r2SCAN+D3(BJ) predicts that TaMo3Se6Te2 in Cm has a lattice constant a of 27.12 Å, a lattice constant b of 3.397 Å, a lattice constant c of 5.884 Å, a density of 7.505 g/cm³, a mean distance to the nearest neighbour of 2.571 Å and a β of the conventional cell of 102.1 °.
PBEsol+SOC predicts that α-cobalt in P63/mmc (-2.4% uniaxial strain along [1-100]) has a density of states within about 0.2 eV of the Fermi level of 0.863 states/eV per atom, a largest spin moment on one atom of 1.552 μB and a largest orbital moment on one atom, in size of 0.066 μB. When unstrained Co (P63/mmc) is measured, the ordered moment is 1.72 μB (for Co, 0 K, neutron diffraction).
PBEsol gives Ti4W5 in P-3m1 (-1% biaxial strain in the (10-10) plane) a density of states within about 0.2 eV of the Fermi level of 1.292 states/eV per atom, an energy relative to the unstrained cell of 2.563 meV/atom and a mean in-plane stress, positive in tension of -2.874 GPa.
r2SCAN gives CrTi2MoN4 in R3m (remark: doubtful: it includes the strain energy of another functional's geometry) a formation energy of -1.23 eV/atom.
SCAN+rVV10 gives Ag2CoAl3 in P4/mmm a magnetic moment of 0.15 μB/atom.
r2SCAN gives Fe2Co2Ni3 in Cmmm a formation energy of -0.03 eV/atom.
optPBE-vdW gives Hf2Nb3Te4 in Cm a theoretical band gap of 0.00 eV.
HSE06+D3 gives C14H14N4O6 in P-1 (at 1 GPa) a longest distance from N to its first shell of neighbours of 1.109 Å and a change in volume of -5.067 %.
r2SCAN predicts that Ti2BN in Cmcm has a longest distance from Ti to its first shell of neighbours of 2.177 Å.
PET-OMat-S (machine-learned potential) gives Sr6AgPt in P-3 a volume of 45.1 Å³/atom.
DD-r2SCANH gives Zn3Se2S in Pm a theoretical smallest direct gap of 2.990 eV.
rev-vdW-DF2 gives NbSnTe4 in C2/m a volume of 29.8 Å³/atom.
HSE06 gives La3Pt2Ge2 in Immm a density of states within about 0.2 eV of the Fermi level of 0.470 states/eV per atom.
SCAN predicts that BaAl4 in I4/mmm has a density of states within about 0.2 eV of the Fermi level of 0.254 states/eV per atom.
r2SCAN gives ordered InAs0.25Sb0.75 in Pc an energy relative to the Pmm2 order of 0.025 meV/atom.
SevenNet-l3i5 (machine-learned potential) predicts that KNi2S2 in I4/mmm has a formation energy of -0.63 eV/atom.
MS-B86bl gives Ca2FeBiO6 in C2/m (remark: not the ground state) a density of states within about 0.2 eV of the Fermi level of 0.204 states/eV per atom, a spin polarisation near the Fermi level of 34.77 % and a largest spin moment on one atom of 2.726 μB.
MACE-MPA-0 (machine-learned potential) predicts that In2GaPAs2 in I-4m2 has a bulk modulus of 60 GPa.
SCAN gives Cs3RbBr4 in Im-3m (on the lattice of Cs3RbCl4) a theoretical band gap of 5.25 eV.
SevenNet-0 (machine-learned potential) predicts that La6Co2Pd in P-31m (remark: doubtful: it relaxed to a cell whose proportions differ from the given one's by over 8%) has an elastic constant C11 of 31.60 GPa, an elastic constant C12 of 32.42 GPa, an elastic constant C13 of 26.34 GPa, an elastic constant C33 of 40.59 GPa and an elastic constant C44 of 4.37 GPa.
LDA predicts that dry ice (carbon dioxide) (at 1.5 GPa) (remark: doubtful) has a hole mass (harmonic mean over directions) of 4.243 m_e.
PBEsol gives vanadium monoselenide in P63/mmc (-1% biaxial strain in the (0001) plane) (remark: not the ground state) a volume of 16.5 Å³/atom. In experiments on unstrained VSe (P63/mmc), the volume is 16.59 Å³/atom (diffraction).
rVV10 gives C5H5Cl3Ti in P21/m (at 1 GPa) (remark: doubtful) an electron effective mass of 4.01 m_e.
TM gives Mg2InVO6 in R3 an electron effective mass of 1.16 m_e.
r2SCAN gives NiAu3In in I4mm (+2% biaxial strain in the (100) plane) a volume of 17.0 Å³/atom.
AM05 gives Hf2Fe2In in P4/mbm (on the lattice of Ti2Fe2In) a density of states within about 0.2 eV of the Fermi level of 0.883 states/eV per atom, a spin polarisation near the Fermi level of -24.26 % and a largest spin moment on one atom of 1.178 μB.
r2SCAN predicts that pyrochlore bismuth stannate in Fd-3m has an electron effective mass of 0.39 m_e.
r2SCAN predicts that Ca2CuAgNiO2S2 in I-4m2 (remark: doubtful) has a formation energy of -1.51 eV/atom.
EAM (force field) gives TiCo4Pt in F-43m (-1.5% biaxial strain in the (111) plane) a volume of 12.4 Å³/atom.
PBEsol predicts that MnNi3Ga2 in P-3m1 (spins parallel) has a density of states within about 0.4 eV of the Fermi level of 0.623 states/eV per atom, a spin polarisation near the Fermi level of -23.42 % and a largest spin moment on one atom of 3.256 μB.
N12 gives Hf2Zr2Al3 in P6/mmm (+1% biaxial strain in the (0001) plane) a density of states within about 0.2 eV of the Fermi level of 0.488 states/eV per atom, an energy relative to the unstrained cell of 2.749 meV/atom and a mean in-plane stress, positive in tension of 2.528 GPa.
HSE06+D3(BJ) predicts that Sb8Se5STe6 in Cm (+3% uniaxial strain along [100], other dimensions held) has a theoretical smallest direct gap of 0.760 eV.